Computed values

DFT-PBEsol predicts that tetragonal CaSrAsBr [P4/mmm] has a unit cell dimension a of 4.330 Å, a unit-cell parameter c of 6.068 Å, a ρ$_{calc}$ of 4.124 g cm⁻³, a mean nearest-neighbor separation of 3.034 Å and a mean interatomic distance between arsenic and its 6 nearest neighbouring atoms of 3.052 Å.
DFT-r2SCAN gives SrAl2Si2 [P-3m1] a unit cell dimension a of 4.189 Å and a unit-cell parameter c of 7.437 Å. Experiment gives it a = 4.19, c = 7.429 Å (trigonal CaAl2Si2-type, powder XRD).
rev-vdW-DF2 predicts that As replacing Te (next to 3 Bi and 3 Sn) in rhombohedral BiSnSbTe$_{4}$ [R3m] (substitution level 1/16) has a unit cell dimension a of 4.366 Å, a unit-cell parameter c of 41.37 Å, an average nearest-neighbor distance at the 6-coordinate dopant site of 3.030 Å and a relative change in volume per atom of -2.480 %.
DFT-PBEsol gives Fe replacing Ru in orthorhombic NiCoRu$_{2}$ [Pmmm] (6.25% Fe-doped) a unit cell dimension a of 2.561 Å, a cell length b of 3.604 Å, a unit-cell parameter c of 5.114 Å, an average nearest-neighbor distance at the 12-coordinate dopant site of 2.543 Å and a relative change in volume per atom of -0.611 %.
DFT-PBE predicts that a slab cut parallel to the (110) plane of SnNiCuAg (~9 Å thick) has a unit cell dimension a of 4.437 Å, a cell length b of 6.275 Å, a mean nearest-neighbor separation of 2.631 Å and a vertical height h between the lowest and highest atoms of 7.469 Å.
PBE+D3(BJ) gives As replacing S (next to 1 Cu and 3 Ga) in orthorhombic copper thiogallate [Pmn2$_{1}$] (substitution level 1/16) a unit cell dimension a of 3.747 Å, a cell length b of 7.512 Å, a unit-cell parameter c of 5.345 Å, an average nearest-neighbor distance at the 4-coordinate dopant site of 2.381 Å and a relative change in volume per atom of 0.762 %.
DFT-PBEsol gives Zr replacing Hf in orthorhombic ordered Hf$_{0.5}$Ti$_{0.5}$Ge [Amm2] (25% Zr-doped) a unit cell dimension a of 7.503 Å, a cell length b of 3.802 Å, a unit-cell parameter c of 4.765 Å, an average nearest-neighbor distance at the 12-coordinate dopant site of 2.962 Å and a relative change in volume per atom of 0.112 %.
DFT-PBEsol predicts that N replacing O (site 1 of 9) in monoclinic YLa$_{5}$O$_{9}$ [Cm] (substitution level 1/18) has a unit cell dimension a of 13.83 Å, a cell length b of 3.836 Å, a unit-cell parameter c of 8.986 Å, an average nearest-neighbor distance at the 4-coordinate dopant site of 2.458 Å and a relative change in volume per atom of 0.370 %.